First-principles data

| Compound | Space group | System | Theory | Remark | Result | lab value |
|---|---|---|---|---|---|---|
| Ag3 Li1 S1 Se3 Ti1 | R3m, no. 160 | - | SevenNet-0+D3(BJ) (machine-learned potential) | - | volume 23.7 Å³/atom | - |
| Li2 Mn1 Se4 Sn1 | I-4, no. 82 | -3% biaxial strain parallel to (001) | PBEsol+U+SOC | - | net moment 0.00 μB/atom | - |
| Zr6BSi2 | P-62m | on the lattice of Ti6BSi2 | HSE06 hybrid DFT | - | density of states within about 0.2 eV of the Fermi level 0.662 states/eV per atom | - |
| ilmenite-type MgGeO3 | R-3 | - | r²SCAN+D3(BJ)-ATM | - | static permittivity 10.1 | MgGeO3 (Pbca): static permittivity 6.8 (polycrystal, microwave dielectric measurement) |
| InSbS4 | P2/m | - | optPBE-vdW | - | shear modulus (Hill average) 17.44 GPa; Young's modulus (Hill average) 43.66 GPa; Poisson's ratio (Hill average) 0.252 | - |
| Cu | R-3m | - | r2SCAN meta-GGA | - | resistivity from phonons at 300 K (in the basal plane) 1.990 μΩ cm; resistivity from phonons at 300 K (along c) 1.870 μΩ cm; electron-phonon coupling constant λ 0.136; electrons' mean free path at 300 K 37.15 nm | Cu (Fm-3m): electron–phonon coupling constant 0.13 (average over Fermi surface); Cu (fcc, Fm-3m): resistivity 1.7 μΩ cm (298 K), resistivity 1.69 μΩ cm |
| Ge1 Mg4 Mn4 Si2 Sn1 | I4mm, no. 107 | - | PET-OMat-S (machine-learned potential) | - | energy of formation -0.16 eV/atom | - |
| Ba1 Mg1 Tl3 | I-4m2, no. 119 | - | HSE06 hybrid DFT | - | calculated band gap 0.00 eV | - |
| Br8 Ca1 Sr3 | I4/mmm, no. 139 | uniaxial [001] strain of +3% | HSE06 hybrid DFT | - | volume 33.7 Å³/atom | - |
| Br1 Cl3 K1 Na2 Tl1 | Pm, no. 6 | +3% biaxial strain parallel to (001) | r2SCAN meta-GGA | without LO-TO splitting | top optical phonon 164 cm-1 | - |
| Ca1 O6 Sc2 Ti1 | R-3, no. 148 | - | MS1 | - | volume 13.6 Å³/atom | - |
| Au2CdSnTe4 | I-42m | - | HSE12s | - | calculated band gap 0.00 eV | - |
| lithium aluminum selenide (LiAlSe2) | R-3m, no. 166 | - | DFT (PBEsol) | - | hole mass (harmonic mean over directions) 0.484 m_e; shear modulus (Hill average) 38.83 GPa; Young's modulus (Hill average) 93.72 GPa; elastic constant C11 134.6 GPa; elastic constant C12 32.74 GPa | - |
| CoNi2Ga | P4/mmm | -3% uniaxial strain along [001], other dimensions held | HSE06 hybrid DFT | doubtful; without LO-TO splitting | top optical phonon 303 cm-1 | - |
| Ba2 Li1 O6 Ti1 | Fm-3m, no. 225 | - | SOGGA | doubtful | bulk modulus 91 GPa | - |
| 1T-platinum ditelluride | - | -1.6% biaxial strain parallel to (0001) | HSE06 hybrid DFT | - | calculated band gap 0.00 eV | PtTe2 (1T monolayer, P-3m1): band gap 0.51 eV (monolayer, film, scanning tunneling spectroscopy) |
| Ni5 Si1 | Cmmm, no. 65 | - | MACE-MPA-0 (machine-learned potential) | - | shear modulus (Hill average) 82.20 GPa; Young's modulus (Hill average) 217.4 GPa; Poisson's ratio (Hill average) 0.323; longitudinal speed of sound in a polycrystal 6.171 km/s; transverse speed of sound in a polycrystal 3.158 km/s; elastic Debye temperature 476.5 K | - |
| B1 Cu1 S2 | I-42d, no. 122 | - | DFT-LDA | - | calculated band gap 1.61 eV | optical gap 3.61 eV (at an unstated temperature, by diffuse reflectance, on a powder) |
| Al1 La1 N4 Sc2 | Pmmm, no. 47 | - | rev-vdW-DF2 | doubtful: it includes the strain energy of another functional's geometry | energy of formation -1.54 eV/atom | - |
| Cu3 Mo1 Ti4 | P4/mmm, no. 123 | - | DFT (PBEsol) | doubtful | net moment 0.22 μB/atom | - |
| TaNb2C3 | P4/nmm | - | MS-PBEl | doubtful: it includes the strain energy of another functional's geometry | energy of formation -0.57 eV/atom | - |
| C2 In1 Si1 V4 | P-6m2, no. 187 | - | DFT (PBEsol) | - | elastic constant C33 319.5 GPa; elastic constant C44 150.1 GPa; Poisson's ratio (Hill average) 0.237; longitudinal speed of sound in a polycrystal 7.434 km/s; transverse speed of sound in a polycrystal 4.362 km/s; elastic Debye temperature 628.9 K | - |
| Cd2 Pb2 S1 Se3 | Pm, no. 6 | - | HSE06 hybrid DFT | doubtful | mean electron mass 0.21 m_e | - |
| Hg1 S1 Te3 Zn3 | R3m, no. 160 | - | Stillinger-Weber (force field) | - | shear modulus (Hill average) 22.13 GPa; Young's modulus (Hill average) 59.48 GPa; elastic constant C11 96.08 GPa; elastic constant C12 51.07 GPa; elastic constant C13 44.96 GPa; elastic constant C33 97.48 GPa | - |
| B2 La1 Ru2 | Fddd, no. 70 | - | DFT-LDA | - | volume 14.5 Å³/atom | - |
| Sr2OBr2 | Ibam | - | WC | - | energy of formation -2.71 eV/atom | - |
| HfNiSi2 | P4/nmm | - | r²SCAN+SOC | - | density of states within about 0.2 eV of the Fermi level 0.555 states/eV per atom | - |
| Co1 Ge1 Zr2 | P2_1/m, no. 11 | - | HSEsol | - | volume 17.2 Å³/atom | - |
| rocksalt indium nitride | - | - | SevenNet-l3i5 (machine-learned potential) | - | volume 13.1 Å³/atom | InN (P63mc): volume 15.39 Å³/atom (diffraction) |
| Cs1 La1 Te2 | R3m, no. 160 | - | HSE06 hybrid DFT | - | calculated band gap 2.36 eV | - |
| Ge2 Se5 Sn2 Te3 | P1, no. 1 | - | HISS | - | calculated band gap 1.35 eV | - |
| Ag1 F6 Na1 Ti1 | P312, no. 149 | - | BEEF-vdW | - | energy of formation -2.88 eV/atom | - |